Computed values

Compound; Symmetry; System; Functional; Remark; Result; experimental value
tetragonal ordered Mg0.5Cd0.5Se; P-4m2; -; PBEsol+D3(BJ)+SOC; -; "computed largest Eg near the Fermi energy 1.258 eV; computed HOMO-LUMO gap 1.258 eV"; -
triclinic barium pyrovanadate; P-1; -; DFT-HSE06; -; "computed largest Eg near the Fermi energy 4.566 eV; computed HOMO-LUMO gap 4.566 eV"; -
monoclinic Sn2Zn3MgO8; C2/m; neutral missing O atom (next to 1 Mg, 2 Sn and 1 Zn), supercell size: 28 atoms; HSEsol; -; "computed largest Eg near the Fermi energy 1.893 eV; computed HOMO-LUMO gap 1.893 eV"; -
InNbO4; P2/c; -; DFT-HSE06; -; "computed largest Eg near the Fermi energy 4.837 eV; computed HOMO-LUMO gap 4.837 eV"; -
monoclinic PdSiS2Se; C2/m; Bi atom occupying a Se lattice site, on 1 of 6 sublattice sites; HSE03; doubtful; computed largest Eg near the Fermi energy 0.731 eV; -
trigonal Zn2Hg3CdS6; P3m1; Mg atom occupying a Zn lattice site (site 2 of 2), on 1 of 6 sublattice sites; HISS; -; "computed largest Eg near the Fermi energy 1.647 eV; computed HOMO-LUMO gap 1.647 eV"; -
monoclinic SnZn2SiO6; C2; Bi atom occupying a Sn lattice site, on 1 of 4 sublattice sites; DFT-HSE06; -; "computed largest Eg near the Fermi energy 1.785 eV; computed HOMO-LUMO gap 1.290 eV; total spin moment per cell 1 μB; largest single-site spin moment (m_max) 0.222 μB"; -
Ba2OsHO6; Cm; K substituting for Ba, 1 in 10; HSE12s; "not the ground state; doubtful"; computed largest Eg near the Fermi energy 1.329 eV; -
geikielite (magnesium metatitanate); -; Ca atom occupying a Mg lattice site, on 1 of 14 sublattice sites; DFT-r2SCAN; -; "computed largest Eg near the Fermi energy 4.015 eV; computed HOMO-LUMO gap 4.015 eV"; undoped MgTiO3 (geikielite, R-3): band gap 3.7 eV
trigonal Sn3S2Se4; P-3m1; -; r²SCAN+D3(BJ); -; "computed largest Eg near the Fermi energy 0.886 eV; computed HOMO-LUMO gap 0.886 eV"; -
rhombohedral Ti3La4O12; R-3; P atom occupying an O lattice site (4-fold site), on 1 of 24 sublattice sites; DD-PBE0; -; "computed largest Eg near the Fermi energy 1.548 eV; computed HOMO-LUMO gap 1.548 eV; total spin moment per cell 1 μB; largest single-site spin moment (m_max) 0.532 μB"; Ti3La4O12 (R-3): optical gap 3.9 eV (at an unstated temperature, from a diffuse-reflectance Tauc plot, on a powder)
monoclinic Al6BeP2As5; C2; pair in the far arrangement; DFT-HSE06; -; "computed largest Eg near the Fermi energy 1.679 eV; computed HOMO-LUMO gap 0.000 eV"; -
chalcopyrite MgSiP2; I-42d; Ga substituting for Si, 1 in 16; DFT-HSE06; -; "computed largest Eg near the Fermi energy 1.856 eV; computed HOMO-LUMO gap 0.000 eV"; undoped MgSiP2 (chalcopyrite, I-42d): band gap 2.03 eV
cubic PbPdTh; F-43m; Pt atom occupying a Pd lattice site, on 1 of 8 sublattice sites; SG4; -; "computed largest Eg near the Fermi energy 0.241 eV; computed HOMO-LUMO gap 0.241 eV"; -
SrHfO3; Cmcm; -; r²SCAN+rVV10; -; "computed largest Eg near the Fermi energy 4.591 eV; computed HOMO-LUMO gap 4.591 eV"; SrHfO3 (cubic perovskite, Pm-3m): band gap 6.1 eV
trigonal ordered GeS0.5Se0.5; P3m1; -; DFT-HSE06; -; "computed largest Eg near the Fermi energy 0.433 eV; computed HOMO-LUMO gap 0.433 eV"; GeS0.5Se0.5 (alloy, Pnma): band gap 1.28 eV (optical absorption)
rhombohedral BiLa3O6; R-3; Pr atom occupying a La lattice site, on 1 of 12 sublattice sites; DFT-r2SCAN; doubtful; "computed largest Eg near the Fermi energy 1.229 eV; computed HOMO-LUMO gap 1.229 eV"; -
orthorhombic ordered Cd0.75Zn0.25Se; Amm2; -; B3LYP; -; "computed largest Eg near the Fermi energy 1.775 eV; computed HOMO-LUMO gap 1.775 eV"; -
tetragonal ZnAg2Cl4; I-4; neutral missing Cl atom, supercell size: 35 atoms; DFT-HSE06; -; "computed largest Eg near the Fermi energy 1.865 eV; computed HOMO-LUMO gap 1.039 eV; total spin moment per cell 1 μB; largest single-site spin moment (m_max) 0.122 μB"; -
orthorhombic Sn2Sr3O7; Cmcm; -; DFT-HSE06; -; "computed largest Eg near the Fermi energy 4.139 eV; computed HOMO-LUMO gap 4.139 eV"; -
rhombohedral Y2CS; R-3m; neutral interstitial S, supercell size: 28 atoms; HISS; -; "computed largest Eg near the Fermi energy 1.030 eV; computed HOMO-LUMO gap 1.030 eV"; -
orthorhombic Ag2AsOF5; Imm2; -; DFT-r2SCAN; -; "computed largest Eg near the Fermi energy 1.921 eV; computed HOMO-LUMO gap 1.921 eV"; -
monoclinic WMg3O6; P21/c; -; TASK; -; "computed largest Eg near the Fermi energy 4.151 eV; computed HOMO-LUMO gap 4.151 eV"; -
monoclinic BiKO2; C2/c; Pb atom occupying a Bi lattice site, on 1 of 8 sublattice sites; DFT-r2SCAN; -; "computed largest Eg near the Fermi energy 1.690 eV; computed HOMO-LUMO gap 0.309 eV"; -